Crystal; Symmetry; System; Theory; Remark; ω_max(Γ) [1/cm]; measured
AlO₃Sc; #167; -; SevenNet-l3i5 (machine-learned potential); without LO-TO splitting; 722; -
cubic perovskite CsF₃Pb; -; -; PET-OMat-S (machine-learned potential); without LO-TO splitting; 151; -
AlAs₂Ga₂N; #119; -; PET-MAD-S 1.6 (machine-learned potential); without LO-TO splitting; 489; -
AlBiGaP; #25; -; PBEsol; without LO-TO splitting; 381; -
CSi2N4; P21/m; +2% uniaxial strain along [010]; GFN1-xTB (tight binding); without LO-TO splitting; 1096; -
AgPtZr₂; #123; on the lattice of Zr2PtCu; PET-OMat-S (machine-learned potential); without LO-TO splitting; 218; -
alpha-Sn; -; -; r²SCAN+rVV10; without LO-TO splitting; 194; Sn (diamond cubic (alpha-Sn), Fd-3m): highest zone-centre phonon = 198 cm⁻¹ (film, 300 K, Raman spectroscopy)
IrCo2NiAl4; P4/mmm; -; PET-OMat-S (machine-learned potential); without LO-TO splitting; 420; -
hexagonal B₂Hf; -; -1.5% uniaxial strain along [0001]; PBE; without LO-TO splitting; 790; -
O₃SrZr; #221; on the lattice of SrTiO3; PET-OMAD-S+D3(BJ) (machine-learned potential); without LO-TO splitting; 867; -
BrCl₂K₃; #187; -; PBE; without LO-TO splitting; 180; -
MgHfAs2; I-42d; -; PET-OMat-S (machine-learned potential); without LO-TO splitting; 241; -
Al4P2BiSb; Pmm2; +2.4% uniaxial strain along [010]; PBEsol; without LO-TO splitting; 376; -
VWN2; P-6m2; -; SevenNet-0 (machine-learned potential); without LO-TO splitting; 420; -
Sr2AlSbO6; Fm-3m; +2.25% uniaxial strain along [110], other dimensions held; PBE; without LO-TO splitting; 754; -
Ca₂O₆SnZr; #225; at 15 GPa; PBEsol; without LO-TO splitting; 975; -